Calculated properties

| compound | symmetry | case | theory | result | experiment |
|---|---|---|---|---|---|
| W2Mo2SSe7 | P3m1 | - | PBE+D3(BJ) | unit-cell edge length a 3.262 Å; unit-cell parameter c 25.36 Å | - |
| HfZrNbN3 | C2 | - | DFT (PBE) | unit-cell edge length a 5.522 Å; lattice parameter b 9.649 Å; unit-cell parameter c 3.195 Å | - |
| Li2Mg3As2Se | P4/mmm | phosphorus at the selenium position, 1 of 4 replaced | DFT (PBEsol) | unit-cell edge length a 3.831 Å; unit-cell parameter c 10.05 Å; mean dopant–neighbour distance over the 6 closest atoms 2.553 Å; ΔV/V (per-atom volumes) 0.034 % | - |
| orthorhombic chromium monoboride | - | tungsten at the chromium position, 1 of 12 replaced | DFT (r2SCAN) | unit-cell edge length a 2.931 Å; lattice parameter b 7.865 Å; unit-cell parameter c 2.921 Å; mean dopant–neighbour distance over the 7 closest atoms 2.250 Å; ΔV/V (per-atom volumes) 2.546 % | - |
| rutile tungsten(IV) oxide | - | - | DFT (PBEsol) | unit-cell edge length a 4.954 Å; unit-cell parameter c 2.672 Å; density ρ 10.93 g/cm³; average nearest-neighbor distance 1.965 Å; shortest nearest-neighbor distance 1.965 Å | WO2 (P21/c): density 11 g/cm³ |
| MoTe2 | - | sheet | DFT (PBEsol) | unit-cell edge length a 3.491 Å; average nearest-neighbor distance 2.705 Å; thickness excluding van der Waals radii 3.607 Å; average distance d_avg from Mo to the 6 nearest atoms 2.705 Å | - |
| Ag5Pb2O6 | P-31m | sodium at the silver position (3-fold site), 1 of 10 replaced | DFT (PBEsol) | unit-cell edge length a 5.946 Å; unit-cell parameter c 6.405 Å; mean dopant–neighbour distance over the 3 closest atoms 2.272 Å; ΔV/V (per-atom volumes) 0.784 % | - |
| Sr2ZrTiO6 | I4/m | - | DFT (PBEsol) | unit-cell edge length a 5.618 Å; unit-cell parameter c 8.085 Å; density ρ 5.340 g/cm³; average nearest-neighbor distance 2.099 Å; shortest nearest-neighbor distance 1.960 Å | - |
| MoRu3Cu2 | P-6m2 | - | DFT (r2SCAN) | unit-cell edge length a 2.706 Å; unit-cell parameter c 12.79 Å | - |
| ZrTiO4 | I-4m2 | - | DFT (PBEsol) | unit-cell edge length a 3.887 Å; unit-cell parameter c 10.14 Å; density ρ 4.400 g/cm³; average nearest-neighbor distance 1.980 Å; shortest nearest-neighbor distance 1.966 Å | ZrTiO4 (orthorhombic, Pbcn): density 5.15 g/cm³ (theoretical density from unit cell) |
| Mg2OsH6 | Fm-3m | Sc substituting for Mg, 1 in 8 | DFT (PBEsol) | unit-cell edge length a 6.617 Å; mean dopant–neighbour distance over the 12 closest atoms 2.300 Å; ΔV/V (per-atom volumes) 0.197 % | - |
| Nb3CN2 | R32 | - | DFT (LDA) | unit-cell edge length a 5.110 Å; unit-cell parameter c 8.497 Å | - |
| Ta3Ni2Si | Fd-3m | - | DFT (PBEsol) | unit-cell edge length a 11.07 Å | - |
| Hf2Zr2C3N | R-3m | - | DFT (PBEsol) | unit-cell edge length a 3.265 Å; unit-cell parameter c 31.95 Å | - |
| Hg5S4Te | I-4m2 | phosphorus at the tellurium position, 1 of 5 replaced | DFT (PBEsol) | unit-cell edge length a 4.218 Å; unit-cell parameter c 30.11 Å; mean dopant–neighbour distance over the 4 closest atoms 2.459 Å; ΔV/V (per-atom volumes) -1.529 % | - |
| Li2TiWO6 | R3 | molybdenum at the tungsten position, 1 of 4 replaced | DFT (PBE) | unit-cell edge length a 5.110 Å; unit-cell parameter c 13.72 Å; mean dopant–neighbour distance over the 6 closest atoms 1.950 Å; ΔV/V (per-atom volumes) 0.023 % | - |
| In4P2AsSb | R3m | magnesium at the indium position (next to 3 P and 1 Sb), 1 of 16 replaced | DFT (PBE) | unit-cell edge length a 4.338 Å; unit-cell parameter c 43.27 Å; mean dopant–neighbour distance over the 4 closest atoms 2.645 Å; ΔV/V (per-atom volumes) -0.831 % | - |
| InVC2 | R3m | - | DFT (PBEsol) | unit-cell edge length a 3.404 Å; unit-cell parameter c 16.30 Å | - |
| CdZnSe2 | P3m1 | - | DFT (PBEsol) | unit-cell edge length a 4.128 Å; unit-cell parameter c 6.838 Å; density ρ 5.523 g/cm³; average nearest-neighbor distance 2.493 Å; shortest nearest-neighbor distance 2.440 Å | - |
| Tl2CdSnTe4 | I-42m | - | DFT (PBE) | unit-cell edge length a 8.690 Å; unit-cell parameter c 7.310 Å; density ρ 6.919 g/cm³; average nearest-neighbor distance 3.034 Å; shortest nearest-neighbor distance 2.815 Å | a = 8.425 Å |
| η-AuSn4 | Ccce | - | DFT (r2SCAN) | unit-cell edge length a 6.492 Å; lattice parameter b 12.04 Å; unit-cell parameter c 6.536 Å; density ρ 8.737 g/cm³; average nearest-neighbor distance 2.892 Å; shortest nearest-neighbor distance 2.892 Å | a = 6.547, b = 11.757, c = 6.496 Å (X-ray diffraction, on the paper's own axes); AuSn4 (η, PtSn4 type, Aea2): density 9.2 g/cm³ |
| SnSi3Ge4 | P3m1 | - | DFT (PBE) | unit-cell edge length a 4.058 Å; unit-cell parameter c 13.39 Å | - |
| TaNb2N3 | R32 | - | DFT (PBEsol) | unit-cell edge length a 5.072 Å; unit-cell parameter c 8.579 Å; density ρ 10.65 g/cm³; average nearest-neighbor distance 2.211 Å; shortest nearest-neighbor distance 2.209 Å | - |
| GeSi9 | I-4 | bismuth at the germanium position, 1 of 4 replaced | DFT (r2SCAN) | unit-cell edge length a 8.677 Å; unit-cell parameter c 5.481 Å; mean dopant–neighbour distance over the 4 closest atoms 2.651 Å; ΔV/V (per-atom volumes) 1.419 % | - |
| TiSiN2O | Cm | fluorine at the oxygen position (next to 2 Ti), 16.7% F-doped | DFT (PBE) | unit-cell edge length a 5.352 Å; lattice parameter b 9.635 Å; unit-cell parameter c 5.242 Å; mean dopant–neighbour distance over the 2 closest atoms 1.936 Å; ΔV/V (per-atom volumes) 0.083 % | - |
| Zr3CN | R3c | oxygen at the nitrogen position, 1 of 6 replaced | DFT (r2SCAN) | unit-cell edge length a 5.702 Å; unit-cell parameter c 15.94 Å; mean dopant–neighbour distance over the 6 closest atoms 2.327 Å; ΔV/V (per-atom volumes) -0.059 % | - |
| FeI2 | P-3m1 | Ag substituting for Fe, 1 in 8 | rev-vdW-DF2 | unit-cell edge length a 4.000 Å; unit-cell parameter c 6.602 Å; mean dopant–neighbour distance over the 6 closest atoms 2.917 Å; ΔV/V (per-atom volumes) 1.613 % | - |
| In4AlAs5 | R3m | silicon at the arsenic position (site 3 of 5), 20% Si-doped | DFT (PBEsol) | unit-cell edge length a 4.213 Å; unit-cell parameter c 52.49 Å; mean dopant–neighbour distance over the 4 closest atoms 2.603 Å; ΔV/V (per-atom volumes) -0.867 % | - |
| Cs2CdF4 | I4/mmm | - | DFT (PBE) | unit-cell edge length a 4.573 Å; unit-cell parameter c 14.88 Å; density ρ 4.849 g/cm³; average nearest-neighbor distance 2.476 Å; shortest nearest-neighbor distance 2.234 Å | - |
| Ti4CN3 | Pmmm | oxygen at the nitrogen position (site 2 of 2), 8.33% O-doped | DFT (PBEsol) | unit-cell edge length a 2.991 Å; lattice parameter b 4.225 Å; unit-cell parameter c 5.991 Å; mean dopant–neighbour distance over the 6 closest atoms 2.192 Å; ΔV/V (per-atom volumes) 0.286 % | - |
| Y3Au3Sb4 | I-43d | Hg substituting for Au, 16.7% Hg | DFT (r2SCAN) | unit-cell edge length a 9.958 Å; mean dopant–neighbour distance over the 8 closest atoms 2.997 Å; ΔV/V (per-atom volumes) 1.600 % | - |
| InGaSeTe | P-6m2 | silicon at the gallium position, (0001) biaxial strain ε_∥ = -0.5% (ordered-cell indexing), 1 of 8 sublattice sites | PBE+D3(BJ) | unit-cell edge length a 4.024 Å; unit-cell parameter c 16.69 Å; mean dopant–neighbour distance over the 4 closest atoms 2.414 Å; ΔV/V (per-atom volumes) -0.309 % | - |